Relaxed structures from a DFT study of Rh on Nb's site in Nb2O5 (C2/c)

They can include metastable forms and reference structures, such as a clean host or a free molecule. Learned potentials proposed many of the starting structures, and made any amorphous part.

A periodic cell (Nb19O50Rh, charge -2), relaxed in r2SCAN with forces of up to 0.13 eV/Å left:
70
Lattice="6.3972 -7.3394 0.0298 -7.8231 -2.4465 5.3619 -4.9713 -7.3394 -5.4214" pbc="T T T"
Nb -0.584 -13.553 -4.088
O -5.273 -6.854 -4.096
Nb -3.542 -11.118 -4.043
Rh -3.445 -6.118 -3.868
O -1.706 -15.068 -3.419
O -1.763 -10.144 -3.402
O 2.153 -11.952 -2.872
O -4.288 -9.526 -2.896
O -7.092 -10.069 -2.558
O -0.691 -12.522 -2.542
O -0.713 -7.597 -2.517
O -3.248 -11.895 -2.025
O 3.153 -9.405 -2.008
O -3.226 -6.967 -2.006
O -6.056 -12.652 -1.388
Nb -1.496 -11.06 -1.404
Nb 2.09 -10.959 -1.357
O 0.31 -10.27 -1.389
Nb -7.814 -8.512 -1.397
Nb -4.241 -8.533 -1.383
O -6.027 -7.792 -1.384
O 0.36 -5.34 -1.351
Nb -1.436 -6.059 -1.349
Nb 2.144 -6.06 -1.332
Nb -4.345 -13.59 -1.25
O -2.398 -14.302 -0.702
O -8.848 -11.872 -0.737
O -2.449 -9.427 -0.706
O 3.955 -6.972 -0.679
O -2.456 -4.523 -0.712
O -4.95 -14.965 -0.196
O -4.98 -10.045 -0.197
O 1.431 -7.628 -0.203
O -4.988 -5.162 -0.201
O 1.419 -2.724 -0.136
O -7.812 -14.396 0.132
O -7.787 -9.493 0.136
O -1.424 -11.95 0.195
O -1.419 -7.052 0.172
O -1.429 -2.155 0.174
O -10.315 -10.154 0.603
O -3.951 -12.587 0.687
O -3.942 -7.677 0.677
O 2.447 -5.264 0.678
O -3.952 -2.807 0.651
O -6.79 -11.75 1.285
Nb -5.021 -11.064 1.322
Nb -8.63 -11.005 1.3
O -0.351 -9.317 1.339
Nb -2.146 -8.627 1.325
O -6.744 -6.888 1.334
Nb -8.533 -6.159 1.307
Nb -4.977 -6.134 1.342
O -0.383 -4.443 1.307
Nb -2.161 -3.703 1.327
Nb 1.437 -8.562 1.369
O -9.514 -7.687 1.949
O -3.168 -10.144 1.987
O -3.165 -5.248 1.991
O -5.681 -9.508 2.496
O 0.729 -7.073 2.5
O -5.673 -4.625 2.543
O -2.132 -7.6 2.842
O -8.525 -5.171 2.855
O -4.653 -6.984 3.365
O -4.645 -2.093 3.363
Nb -2.871 -10.984 4.015
O -1.095 -10.227 4.002
Nb -2.846 -6.052 4.032
Nb -5.714 -3.587 4.087

A periodic cell (Nb19O50Rh, atomic moments summing to 1.8 μB), relaxed in r2SCAN with forces of up to 0.37 eV/Å left:
70
Lattice="6.3972 -7.3394 0.0298 -7.8231 -2.4465 5.3619 -4.9713 -7.3394 -5.4214" pbc="T T T"
Nb -0.612 -13.543 -4.054
Nb -3.531 -11.074 -4.097
O -5.248 -6.868 -4.074
Rh -3.466 -6.102 -3.918
O -1.723 -15.049 -3.409
O -1.763 -10.15 -3.391
O 2.14 -11.956 -2.896
O -4.277 -9.531 -2.898
O -7.104 -10.07 -2.553
O -0.71 -12.508 -2.531
O -0.726 -7.606 -2.514
O -3.247 -6.948 -2.096
O -3.253 -11.887 -2.032
O 3.157 -9.423 -2.005
Nb -4.229 -13.396 -1.356
Nb -1.411 -10.977 -1.386
Nb 2.145 -10.973 -1.353
O 0.358 -10.241 -1.356
Nb -7.816 -8.53 -1.397
Nb -4.25 -8.534 -1.386
O -6.035 -7.792 -1.396
Nb -1.403 -6.064 -1.35
O -6.032 -12.724 -1.342
Nb 2.16 -6.067 -1.327
O 0.368 -5.33 -1.34
O -2.475 -14.334 -0.687
O -8.86 -11.875 -0.726
O -2.448 -9.423 -0.727
O 3.952 -6.978 -0.661
O -2.451 -4.534 -0.712
O -4.98 -10.061 -0.215
O 1.418 -7.605 -0.165
O -4.98 -5.167 -0.215
O 1.406 -2.727 -0.188
O -4.956 -15.022 -0.096
O -7.799 -14.421 0.144
O -7.808 -9.497 0.14
O -1.454 -11.958 0.163
O -1.437 -7.063 0.162
O -1.425 -2.168 0.173
O -10.364 -10.142 0.629
O -3.949 -2.812 0.648
O -3.982 -12.621 0.683
O -3.947 -7.683 0.656
O 2.471 -5.251 0.699
O -6.794 -11.742 1.303
Nb -5.013 -11.052 1.32
Nb -8.615 -11.015 1.299
O -0.357 -9.315 1.337
Nb -2.155 -8.615 1.34
O -6.75 -6.882 1.315
Nb -8.532 -6.154 1.301
Nb -4.969 -6.138 1.329
O -0.361 -4.451 1.34
Nb -2.137 -3.719 1.335
Nb 1.438 -8.604 1.357
O -9.539 -7.713 1.946
O -3.18 -10.147 1.981
O -3.159 -5.251 1.997
O -5.687 -9.516 2.508
O -5.68 -4.617 2.516
O 0.698 -7.095 2.568
O -8.533 -5.17 2.84
O -2.139 -7.606 2.858
O -4.649 -6.984 3.367
O -4.654 -2.084 3.369
Nb -2.863 -10.977 4.026
O -1.091 -10.215 4.006
Nb -2.864 -6.071 4.048
Nb -5.711 -3.592 4.044

A periodic cell (Nb19O50Rh, charge +2, atomic moments summing to 1.8 μB), relaxed in r2SCAN with forces of up to 0.33 eV/Å left:
70
Lattice="6.3972 -7.3394 0.0298 -7.8231 -2.4465 5.3619 -4.9713 -7.3394 -5.4214" pbc="T T T"
Nb -0.678 -13.506 -4.063
Nb -3.546 -11.06 -4.092
O -5.215 -6.821 -4.023
Rh -3.473 -6.113 -3.888
O -1.723 -15.034 -3.394
O -1.753 -10.136 -3.39
O 2.152 -11.97 -2.903
O -4.273 -9.515 -2.909
O -0.688 -12.487 -2.548
O -7.125 -10.07 -2.542
O -0.723 -7.601 -2.525
O -3.226 -11.867 -2.053
O -3.241 -6.956 -2.082
O 3.168 -9.441 -1.996
Nb -4.221 -13.357 -1.387
O -6.038 -12.723 -1.35
Nb -1.407 -10.933 -1.37
Nb -7.834 -8.531 -1.402
Nb -4.267 -8.539 -1.382
O -6.06 -7.81 -1.374
Nb 2.159 -10.966 -1.327
O 0.369 -10.238 -1.345
Nb -1.384 -6.077 -1.331
Nb 2.163 -6.073 -1.346
O 0.376 -5.328 -1.34
O -2.511 -14.347 -0.692
O -8.88 -11.855 -0.702
O -2.456 -9.417 -0.724
O 3.956 -6.982 -0.662
O -2.444 -4.54 -0.716
O -4.983 -10.085 -0.228
O 1.419 -7.596 -0.169
O -4.973 -5.191 -0.239
O 1.424 -2.663 -0.164
O -4.99 -15.018 -0.078
O -7.789 -14.42 0.137
O -1.458 -11.964 0.154
O -7.918 -9.509 0.163
O -1.427 -7.069 0.184
O -1.417 -2.163 0.191
O -3.943 -7.71 0.647
O -3.948 -2.815 0.638
O -3.983 -12.645 0.669
O -10.404 -10.045 0.674
O 2.483 -5.236 0.702
O -6.743 -11.789 1.345
Nb -8.492 -11.083 1.328
Nb -4.953 -11.039 1.326
O -0.356 -9.335 1.333
Nb 1.423 -8.601 1.345
O -6.761 -6.902 1.295
Nb -4.959 -6.175 1.298
Nb -8.512 -6.134 1.281
O -0.356 -4.445 1.342
Nb -2.142 -3.718 1.338
Nb -2.139 -8.608 1.352
O -9.585 -7.734 1.937
O -3.17 -10.161 1.98
O -3.18 -5.249 1.991
O -5.72 -4.625 2.442
O -5.687 -9.521 2.489
O 0.701 -7.098 2.563
O -8.54 -5.183 2.832
O -2.142 -7.606 2.87
O -4.657 -6.974 3.358
O -4.67 -2.094 3.366
Nb -2.851 -10.98 4.039
O -1.081 -10.224 4.036
Nb -2.869 -6.065 4.037
Nb -5.705 -3.642 3.954

A periodic cell (Nb19O50Rh, charge +4), relaxed in r2SCAN with forces of up to 0.19 eV/Å left:
70
Lattice="6.3972 -7.3394 0.0298 -7.8231 -2.4465 5.3619 -4.9713 -7.3394 -5.4214" pbc="T T T"
Nb -0.706 -13.487 -4.07
Nb -3.541 -11.04 -4.092
O -5.178 -6.794 -4.028
Rh -3.469 -6.103 -3.903
O -1.717 -15.026 -3.38
O -1.733 -10.153 -3.381
O 2.162 -11.985 -2.903
O -4.246 -9.504 -2.919
O -0.787 -7.582 -2.561
O -0.658 -12.486 -2.549
O -7.105 -10.067 -2.536
O -3.207 -11.875 -2.065
O -3.232 -6.94 -2.116
O 3.181 -9.443 -1.996
Nb -4.218 -13.343 -1.397
O -6.037 -12.7 -1.366
Nb -1.394 -10.912 -1.383
Nb -4.272 -8.562 -1.368
Nb -7.817 -8.54 -1.407
O -6.044 -7.792 -1.391
Nb 2.178 -6.078 -1.361
Nb 2.168 -10.942 -1.301
O 0.381 -10.226 -1.334
Nb -1.361 -6.062 -1.328
O 0.394 -5.322 -1.349
O -2.542 -14.366 -0.673
O -8.875 -11.882 -0.69
O -2.446 -9.41 -0.73
O 3.958 -6.994 -0.669
O -2.436 -4.54 -0.726
O -4.947 -5.194 -0.253
O -4.979 -10.103 -0.247
O 1.428 -7.581 -0.162
O 1.432 -2.648 -0.163
O -4.987 -15.001 -0.054
O -7.671 -14.483 0.114
O -1.476 -11.968 0.143
O -7.914 -9.522 0.15
O -1.408 -7.078 0.174
O -1.399 -2.167 0.197
O -3.933 -7.712 0.63
O -3.929 -2.808 0.636
O -4 -12.662 0.671
O -10.437 -10.009 0.714
O 2.543 -5.21 0.691
Nb -8.484 -11.104 1.294
Nb -4.934 -11.025 1.334
O -0.343 -9.359 1.33
Nb -2.112 -8.611 1.336
Nb 1.422 -8.588 1.348
O -6.752 -6.914 1.271
Nb -4.949 -6.187 1.292
Nb -8.487 -6.116 1.271
O -0.34 -4.448 1.341
Nb -2.126 -3.716 1.341
O -6.744 -11.786 1.381
O -9.605 -7.732 1.93
O -3.172 -10.16 1.967
O -3.175 -5.244 1.996
O -5.725 -4.639 2.438
O -5.695 -9.521 2.473
O 0.705 -7.103 2.563
O -2.123 -7.598 2.849
O -8.529 -5.173 2.828
O -4.637 -6.979 3.347
O -4.655 -2.103 3.367
Nb -5.698 -3.649 3.945
Nb -2.837 -10.981 4.049
Nb -2.838 -6.074 4.007
O -1.065 -10.204 4.051

A periodic cell (Nb19O50Rh, charge +4, atomic moments summing to 1.8 μB), relaxed in r2SCAN with forces of up to 0.31 eV/Å left:
70
Lattice="6.3972 -7.3394 0.0298 -7.8231 -2.4465 5.3619 -4.9713 -7.3394 -5.4214" pbc="T T T"
Nb -0.738 -13.493 -4.071
Nb -3.482 -10.985 -4.138
O -5.298 -6.87 -3.823
Rh -3.711 -5.93 -3.521
O -1.732 -15.023 -3.354
O -1.715 -10.123 -3.411
O -4.237 -9.464 -2.955
O 1.923 -11.82 -2.851
O -0.687 -12.46 -2.556
O -0.849 -7.586 -2.587
O -7.066 -10.088 -2.494
O -3.206 -11.808 -2.092
O 3.199 -9.467 -1.993
O -3.345 -6.888 -1.945
Nb -4.155 -13.239 -1.375
Nb -1.359 -10.93 -1.354
Nb -7.853 -8.559 -1.403
Nb 2.202 -6.1 -1.377
O -6.013 -12.781 -1.323
O 0.411 -10.203 -1.304
Nb -4.333 -8.676 -1.329
O -6.076 -7.85 -1.291
Nb -1.33 -6.072 -1.341
O 0.414 -5.336 -1.336
Nb 2.205 -10.805 -0.996
O -2.569 -14.377 -0.691
O -8.881 -11.851 -0.683
O -2.452 -9.425 -0.74
O 3.984 -6.995 -0.675
O -2.433 -4.539 -0.67
O -4.99 -10.199 -0.254
O -4.953 -5.218 -0.295
O 1.453 -7.595 -0.179
O 1.45 -2.604 -0.208
O -4.964 -15.48 -0.129
O -7.746 -14.447 0.12
O -1.509 -11.99 0.135
O -8.042 -9.54 0.166
O -10.753 -9.271 0.181
O -1.404 -7.076 0.186
O -1.4 -2.187 0.212
O -3.941 -7.762 0.64
O -4.031 -12.721 0.655
O 2.5 -5.213 0.675
O -3.932 -2.771 0.737
Nb -4.948 -6.226 1.246
Nb -8.351 -11.141 1.309
O -0.339 -9.357 1.317
Nb -2.103 -8.6 1.322
O -6.76 -6.929 1.286
Nb -8.519 -6.189 1.296
O -6.672 -11.856 1.424
Nb -4.858 -11.061 1.382
Nb 1.361 -8.457 1.425
O -0.275 -4.45 1.388
Nb -2.042 -3.754 1.394
O -3.154 -10.186 1.969
O -3.176 -5.247 1.982
O -9.7 -7.646 2.069
O -5.755 -4.629 2.286
O -5.706 -9.543 2.453
O 0.664 -7.063 2.592
O -8.526 -5.194 2.819
O -2.14 -7.629 2.861
O -4.655 -6.97 3.327
O -4.633 -2.138 3.279
Nb -5.655 -3.714 3.808
O -1.038 -10.284 3.962
Nb -2.852 -6.104 4.021
Nb -2.797 -11.002 4.058

A periodic cell (Nb19O50Rh, charge -1, atomic moments summing to 0.9 μB), relaxed in r2SCAN with forces of up to 0.13 eV/Å left:
70
Lattice="6.3972 -7.3394 0.0298 -7.8231 -2.4465 5.3619 -4.9713 -7.3394 -5.4214" pbc="T T T"
Nb -0.598 -13.551 -4.073
Nb -3.539 -11.107 -4.059
O -5.263 -6.84 -4.099
Rh -3.44 -6.096 -3.903
O -1.711 -15.067 -3.413
O -1.768 -10.146 -3.394
O 2.154 -11.958 -2.894
O -4.286 -9.536 -2.893
O -7.1 -10.074 -2.553
O -0.7 -12.511 -2.538
O -0.719 -7.601 -2.515
O -3.23 -6.96 -2.068
O -3.256 -11.916 -2.005
O 3.149 -9.418 -2.001
O -6.046 -12.685 -1.364
Nb -1.464 -11.028 -1.393
Nb 2.112 -10.963 -1.354
O 0.328 -10.264 -1.373
Nb -7.816 -8.52 -1.393
Nb -4.246 -8.531 -1.39
O -6.029 -7.794 -1.392
Nb -1.416 -6.058 -1.351
Nb -4.303 -13.524 -1.294
Nb 2.152 -6.065 -1.33
O 0.366 -5.334 -1.345
O -2.414 -14.312 -0.7
O -8.858 -11.868 -0.725
O -2.454 -9.426 -0.716
O 3.954 -6.974 -0.671
O -2.458 -4.532 -0.715
O -4.934 -14.989 -0.174
O -4.985 -10.049 -0.208
O 1.426 -7.623 -0.194
O -4.983 -5.167 -0.213
O 1.415 -2.724 -0.145
O -7.818 -14.396 0.14
O -7.801 -9.5 0.142
O -1.427 -11.948 0.189
O -1.429 -7.058 0.164
O -1.43 -2.162 0.176
O -10.344 -10.134 0.626
O -3.953 -2.814 0.644
O -3.954 -12.585 0.694
O -3.944 -7.679 0.664
O 2.456 -5.264 0.689
O -6.791 -11.75 1.3
Nb -5.013 -11.055 1.316
Nb -8.614 -11.016 1.304
O -0.353 -9.314 1.338
Nb -2.15 -8.621 1.333
O -6.745 -6.883 1.326
Nb -8.531 -6.148 1.304
Nb -4.975 -6.137 1.334
O -0.377 -4.45 1.321
Nb -2.151 -3.711 1.333
Nb 1.438 -8.58 1.359
O -9.514 -7.693 1.947
O -3.175 -10.143 1.988
O -3.167 -5.247 1.993
O -5.682 -9.509 2.5
O 0.722 -7.078 2.514
O -5.679 -4.624 2.537
O -2.136 -7.6 2.848
O -8.528 -5.171 2.854
O -4.651 -6.982 3.363
O -4.654 -2.091 3.366
Nb -2.868 -10.982 4.022
O -1.097 -10.226 4.006
Nb -2.861 -6.059 4.041
Nb -5.715 -3.588 4.069

A periodic cell (Nb19O50Rh, charge +1, atomic moments summing to 2.7 μB), relaxed in r2SCAN with forces of up to 0.22 eV/Å left:
70
Lattice="6.3972 -7.3394 0.0298 -7.8231 -2.4465 5.3619 -4.9713 -7.3394 -5.4214" pbc="T T T"
Nb -0.644 -13.523 -4.054
Nb -3.54 -11.065 -4.096
O -5.236 -6.848 -4.042
Rh -3.467 -6.132 -3.918
O -1.722 -15.039 -3.398
O -1.756 -10.139 -3.39
O 2.158 -11.973 -2.9
O -4.278 -9.524 -2.903
O -0.702 -12.489 -2.542
O -7.114 -10.07 -2.544
O -0.715 -7.606 -2.518
O -3.236 -6.956 -2.085
O -3.241 -11.872 -2.046
O 3.165 -9.434 -2.002
Nb -4.222 -13.369 -1.375
Nb -1.405 -10.95 -1.375
Nb -7.826 -8.533 -1.396
Nb -4.26 -8.536 -1.388
O -6.05 -7.801 -1.379
O -6.036 -12.725 -1.344
Nb 2.157 -10.975 -1.344
O 0.369 -10.24 -1.346
Nb -1.392 -6.073 -1.342
Nb 2.161 -6.069 -1.336
O 0.372 -5.329 -1.344
O -2.505 -14.344 -0.69
O -8.872 -11.862 -0.712
O -2.455 -9.419 -0.727
O 3.956 -6.979 -0.66
O -2.448 -4.537 -0.714
O -4.98 -10.071 -0.22
O 1.419 -7.597 -0.168
O -4.976 -5.179 -0.225
O 1.418 -2.684 -0.173
O -4.989 -15.04 -0.095
O -7.794 -14.419 0.141
O -1.458 -11.965 0.155
O -7.868 -9.506 0.154
O -1.429 -7.065 0.173
O -1.421 -2.166 0.181
O -3.947 -2.811 0.644
O -3.982 -12.63 0.673
O -10.392 -10.088 0.668
O -3.943 -7.697 0.651
O 2.476 -5.239 0.699
O -6.767 -11.77 1.325
Nb -8.543 -11.053 1.317
Nb -4.977 -11.047 1.323
O -0.356 -9.324 1.333
Nb -2.147 -8.611 1.347
Nb 1.43 -8.6 1.35
O -6.758 -6.889 1.302
Nb -4.966 -6.16 1.312
Nb -8.528 -6.146 1.292
O -0.36 -4.444 1.338
Nb -2.142 -3.716 1.338
O -9.569 -7.725 1.941
O -3.171 -10.154 1.981
O -3.172 -5.248 1.994
O -5.683 -9.52 2.499
O -5.704 -4.617 2.477
O 0.7 -7.095 2.563
O -8.537 -5.177 2.835
O -2.143 -7.605 2.864
O -4.655 -6.975 3.362
O -4.661 -2.088 3.362
Nb -2.858 -10.977 4.033
O -1.086 -10.222 4.021
Nb -2.867 -6.065 4.043
Nb -5.704 -3.614 3.994

A periodic cell (Nb19O50Rh, charge +3, atomic moments summing to 0.9 μB), relaxed in r2SCAN with forces of up to 0.21 eV/Å left:
70
Lattice="6.3972 -7.3394 0.0298 -7.8231 -2.4465 5.3619 -4.9713 -7.3394 -5.4214" pbc="T T T"
Nb -0.694 -13.5 -4.073
Nb -3.545 -11.059 -4.099
O -5.216 -6.793 -4.035
Rh -3.471 -6.099 -3.88
O -1.727 -15.036 -3.391
O -1.747 -10.145 -3.398
O 2.159 -11.972 -2.906
O -4.265 -9.513 -2.914
O -0.78 -7.596 -2.55
O -0.682 -12.493 -2.55
O -7.125 -10.067 -2.543
O -3.217 -11.865 -2.062
O -3.237 -6.947 -2.104
O 3.17 -9.436 -1.998
Nb -4.226 -13.347 -1.394
O -6.041 -12.712 -1.359
Nb -1.414 -10.931 -1.378
O 0.369 -10.233 -1.358
Nb -4.279 -8.559 -1.375
Nb -7.837 -8.529 -1.405
O -6.056 -7.807 -1.378
Nb 2.172 -6.075 -1.359
Nb 2.155 -10.94 -1.311
Nb -1.373 -6.06 -1.328
O 0.384 -5.324 -1.347
O -2.522 -14.348 -0.692
O -8.884 -11.852 -0.702
O -2.455 -9.413 -0.731
O 3.956 -6.985 -0.67
O -2.445 -4.539 -0.725
O -4.962 -5.2 -0.267
O -4.985 -10.094 -0.239
O 1.418 -7.591 -0.173
O 1.427 -2.647 -0.16
O -4.991 -14.999 -0.07
O -7.777 -14.417 0.132
O -1.462 -11.959 0.151
O -7.928 -9.514 0.157
O -1.424 -7.07 0.178
O -1.418 -2.164 0.191
O -3.939 -7.713 0.639
O -3.95 -2.814 0.628
O -3.991 -12.651 0.668
O -10.423 -10.009 0.711
O 2.492 -5.232 0.694
Nb -8.482 -11.11 1.296
Nb -4.935 -11.031 1.328
O -0.35 -9.343 1.329
Nb -2.126 -8.606 1.344
Nb 1.422 -8.588 1.343
O -6.755 -6.906 1.282
Nb -4.951 -6.18 1.282
Nb -8.497 -6.126 1.273
O -0.354 -4.446 1.338
Nb -2.136 -3.713 1.337
O -6.74 -11.79 1.366
O -9.586 -7.727 1.94
O -3.169 -10.16 1.974
O -3.189 -5.242 1.984
O -5.734 -4.631 2.423
O -5.695 -9.522 2.478
O 0.695 -7.097 2.562
O -8.54 -5.178 2.828
O -2.136 -7.602 2.862
O -4.654 -6.973 3.346
O -4.674 -2.098 3.367
Nb -5.702 -3.656 3.933
Nb -2.84 -10.977 4.04
O -1.071 -10.216 4.045
Nb -2.866 -6.072 4.023

A periodic cell (Nb47O120Rh, charge -2), relaxed in r2SCAN with forces of up to 0.12 eV/Å left:
168
Lattice="-12.7944 0 -0.0595 -3.5454 7.3394 -10.813 -3.5454 -7.3394 -10.813" pbc="T T T"
O -17.41 -0.397 -21.016
O -7.417 0.483 -20.294
O -10.254 -0.383 -19.623
O -12.793 0.267 -19.103
O -15.639 -0.286 -18.751
O -11.764 -2.095 -18.256
O -18.158 0.364 -18.258
Nb -9.967 -1.17 -17.605
Nb -6.395 -1.185 -17.59
O -8.178 -0.455 -17.585
Nb -12.787 1.245 -17.562
Nb -16.352 1.268 -17.606
O -14.57 1.987 -17.579
O -17.38 -2.085 -16.97
O -17.373 2.809 -16.954
O -10.98 0.357 -16.916
O -7.101 -2.728 -16.417
O -13.488 -0.29 -16.38
O -7.109 2.158 -16.409
O -9.957 -2.18 -16.075
O -16.357 0.278 -16.071
O -9.949 2.707 -16.035
O -12.473 -2.836 -15.566
O -6.085 -0.368 -15.533
O -12.477 2.095 -15.526
O -8.876 -4.456 -14.908
Nb -10.662 -3.719 -14.902
Nb -7.1 -3.719 -14.882
O -15.299 -2.01 -14.929
Nb -17.075 -1.272 -14.923
Nb -13.502 -1.324 -14.853
O -8.894 0.453 -14.875
Nb -10.691 1.178 -14.86
Nb -7.111 1.172 -14.876
O -15.29 2.9 -14.892
Nb -17.077 3.62 -14.916
Nb -13.511 3.656 -14.863
O -5.301 -2.813 -14.218
O -11.701 -0.372 -14.233
O -5.302 2.075 -14.206
O -11.677 4.515 -14.22
O -14.192 -4.638 -13.766
O -7.827 -2.182 -13.721
O -14.23 0.257 -13.726
O -7.819 2.724 -13.712
O -14.182 5.163 -13.68
O -17.056 -5.169 -13.396
O -10.642 -2.752 -13.363
O -17.073 -0.288 -13.386
O -17.069 4.602 -13.377
O -10.662 2.156 -13.326
O -13.177 -2.122 -12.857
O -6.786 -4.536 -12.849
O -6.808 0.35 -12.829
O -13.183 2.791 -12.839
O -6.791 5.25 -12.83
Nb -11.367 -6.074 -12.196
Nb -7.801 -6.068 -12.171
O -9.578 -5.344 -12.205
Nb -4.98 -3.612 -12.163
O -16.008 -2.885 -12.229
Nb -11.472 -1.253 -12.193
Nb -7.866 -1.191 -12.184
O -9.641 -0.503 -12.21
Nb -14.215 1.249 -12.201
Nb -5.002 1.249 -12.163
O -16.007 1.971 -12.21
Nb -11.391 3.715 -12.17
Nb -7.815 3.709 -12.175
O -9.596 4.431 -12.178
Nb -4.989 6.15 -12.164
Nb -14.295 -3.826 -12.088
Nb -14.222 6.223 -12.149
O -12.346 -4.53 -11.532
O -6.02 -2.085 -11.511
O -12.415 0.349 -11.525
O -6.012 2.8 -11.513
O -12.401 5.244 -11.536
O -14.897 -5.201 -11.044
O -8.534 -2.735 -11.012
O -14.93 -0.288 -11.035
O -8.534 2.152 -11.025
O -14.943 4.606 -11.049
O -8.523 7.063 -11.018
O -11.337 -7.052 -10.662
O -4.978 -4.608 -10.639
O -11.367 -2.174 -10.626
O -4.986 0.268 -10.628
O -11.375 2.718 -10.641
O -4.979 5.165 -10.629
O -7.503 -5.256 -10.156
O -13.89 -2.822 -10.151
O -13.902 2.073 -10.16
O -7.512 -0.374 -10.142
O -7.508 4.523 -10.137
Nb -5.579 -6.211 -9.486
O -10.293 -4.457 -9.47
Nb -8.502 -3.751 -9.488
Nb -12.077 -3.734 -9.484
O -3.915 -2.003 -9.461
Nb -14.915 -1.292 -9.509
Nb -5.705 -1.289 -9.477
O -10.309 0.443 -9.485
Nb -12.095 1.166 -9.497
Nb -8.525 1.168 -9.488
O -3.918 2.898 -9.463
Nb -14.921 3.621 -9.523
Nb -5.705 3.624 -9.466
O -10.322 5.383 -9.509
Nb -12.156 6.116 -9.502
Nb -8.542 6.078 -9.482
Rh -14.822 -6.136 -9.319
O -13.061 -5.27 -8.843
O -6.722 -2.819 -8.816
O -13.116 -0.373 -8.842
O -6.722 2.072 -8.825
O -13.124 4.518 -8.838
O -2.819 -4.621 -8.299
O -9.238 -2.183 -8.312
O -2.845 0.269 -8.298
O -9.244 2.723 -8.34
O -2.857 5.168 -8.305
O -12.095 2.155 -7.962
O -5.682 -5.176 -7.937
O -12.083 -2.739 -7.943
O -5.696 -0.288 -7.949
O -5.688 4.595 -7.928
O -14.607 -2.08 -7.472
O -14.618 2.803 -7.469
O -8.228 -4.554 -7.429
O -8.213 0.354 -7.447
Nb -6.393 -3.688 -6.784
Nb -2.841 -3.645 -6.78
O -4.629 -2.911 -6.768
Nb -12.797 -1.201 -6.798
Nb -9.216 -1.205 -6.782
O -11.014 -0.475 -6.791
Nb -6.409 1.25 -6.779
Nb -2.833 1.253 -6.765
O -4.622 1.977 -6.776
Nb -12.811 3.713 -6.814
Nb -9.238 3.698 -6.797
O -11.022 4.428 -6.799
O -13.83 0.353 -6.152
O -7.431 -2.113 -6.123
O -7.43 2.795 -6.14
O -9.949 2.147 -5.657
O -9.966 -2.722 -5.599
O -3.563 -0.285 -5.601
O -12.802 -2.171 -5.252
O -12.809 2.718 -5.28
O -6.394 0.265 -5.248
O -2.532 -2.814 -4.716
O -8.916 -0.363 -4.734
O -2.531 2.076 -4.72
O -5.338 -1.995 -4.071
Nb -7.137 -1.275 -4.081
Nb -3.559 -1.27 -4.066
O -11.737 0.444 -4.115
Nb -13.519 1.174 -4.109
Nb -9.96 1.206 -4.088
O -1.747 -0.369 -3.396
O -8.123 2.071 -3.444
O -4.255 0.268 -2.892
O -7.099 -0.291 -2.548
O -9.62 0.366 -2.052
O -12.465 -0.444 -1.441
O -2.45 0.357 -0.692
